Simulation summary

Compound & Symmetry & Case & Theory & Remark & Result & experiment \\
\hline
orthorhombic Ti$_{3}$SiB & Cmcm & - & r²SCAN+SOC & - & computed E$_{g}$ 0.0 eV & - \\
rhombohedral NiB$_{4}$ & R$\bar{3}$m & -1.6% biaxial strain in the (0001) plane & DFT-HSE06 & - & computed E$_{g}$ 0.0 eV & - \\
Ru4Zn3Sn & I4/mmm & - & SevenNet-0 (machine-learned potential) & - & G$_{H}$ 36.22 GPa; Hill Young's modulus E$_{H}$ 101.7 GPa; single-crystal elastic constant C11 239.8 GPa; single-crystal elastic constant C12 138.1 GPa; single-crystal elastic constant C13 158.0 GPa; single-crystal elastic constant C33 202.6 GPa & - \\
triclinic BaSi$_{7}$P$_{10}$ & P1 & +0.8% biaxial strain in the (001) plane & DFT-r2SCAN & - & m$_{e}$* 0.36 m0 & - \\
tetragonal ScOs$_{2}$Ge$_{2}$ & I4/mmm & - & DFT-PBEsol & - & density 11.29 g cm⁻³; mean NN distance 2.557 angstrom; unit-cell edge length a 4.151 angstrom; unit-cell parameter c 9.748 angstrom; average distance from the Sc site to its 16 nearest neighbors 3.185 angstrom & - \\
rhombohedral Al$_{6}$C$_{3}$N$_{2}$ & R$\bar{3}$m & - & DFT-PBEsol & - & bulk modulus 171 GPa & - \\
hexagonal MnCo$_{3}$ & P6$_{3}$/mmc & - & GAM & - & DOS near E$_{F}$ (about ±0.2 eV) 1.284 states/eV per atom; spin polarization ratio near the Fermi energy -77.28 %; maximum atom-resolved spin moment 3.554 μB; relative energy vs. the R$\bar{3}$m polymorph -1.99 meV/atom & Co0.75Mn0.25 (alloy, Fm-3m): ordered moment 0.6 μB (for Co, average moment) \\
rhombohedral ordered Mg$_{1.5}$Zn$_{0.5}$VO$_{4}$ & R$\bar{3}$m & +1.2% uniaxial strain along [0001] & DFT-PBEsol & - & net spin moment 0.1 μB per atom & - \\
trigonal La$_{6}$Co$_{2}$Mn & P$\bar{3}$1m & - & DFT-HSE06 & - & V/N 31 Å^3/atom & - \\
C8H4N2Se2 & P21/c & at 1.5 GPa & HSE06+D3 & - & unit-cell edge length a 3.910 angstrom; unit-cell parameter c 7.014 angstrom; density 2.567 g cm⁻³; mean NN distance 1.279 angstrom; shortest N–neighbor distance in the first coordination shell 1.282 angstrom; longest N bond length in the first coordination shell 1.381 angstrom & - \\
trigonal RuCo$_{6}$Ag$_{3}$ & P3m1 & - & DFT-HSE06 & doubtful: it includes the strain energy of another functional's geometry & enthalpy of formation 0.1 eV/atom & - \\
C10H6I2N2O4 & P-1 & - & r²SCAN+D3(BJ) & - & computed lowest direct bandgap 1.387 eV & - \\